First-principles data

Compound & Space group & Case & Functional & Remark & Result & observed \\
\hline
Ca3NiRhO6 & R-3c & - & PBE+U & - & E_f -2.38 eV per atom & - \\
SrCaNb2O6 & P4/mmm & - & PW91 & doubtful: it includes the strain energy of another functional's geometry & E_f -2.91 eV per atom & - \\
BiInPt6 & P4/mmm & uniaxial [001] strain of +1.5% & PBE & - & lattice parameter a 4.079 Å; lattice constant c 8.347 Å; crystal density 17.87 g/cc; mean NN distance 2.870 Å; minimum first-shell coordination distance d_min of Bi 2.884 Å; longest Bi bond length in the first coordination shell 2.972 Å & - \\
ordered Mg0.75Zn0.25S & Pm-3m & under biaxial strain of -1.5% in the (001) plane & PBEsol & - & crystal density 3.330 g/cc; mean NN distance 2.531 Å; minimum first-shell coordination distance d_min of Mg 2.531 Å; longest Mg bond length in the first coordination shell 2.593 Å; out-of-plane strain ε_⊥ for the (001) orientation 0.912 % & - \\
α-tin monoxide & P4/nmm & - & r²SCAN & doubtful: the gap is so narrow that the bands may be crossed or inverted & theoretical electronic band gap 0.09 eV & band gap 0.7 eV \\
rutile-type calcium bromide & - & at 3 GPa & MACE-MPA-0 (machine-learned potential) & - & average volume per atom 31.4 Å³ per atom & CaBr2 (Pnnm) at ambient pressure: volume 32.74 Å³/atom (diffraction) \\
ZrHfIn4Si2O14 & Cm & - & PBEsol & doubtful: it includes the strain energy of another functional's geometry & E_f -2.44 eV per atom & - \\
bismuth-V & - & - & revPBE & - & N(E) within ~0.2 eV of E_F 0.690 states/eV per atom; ⟨v_F⟩ 12.96 10⁵ m/s & - \\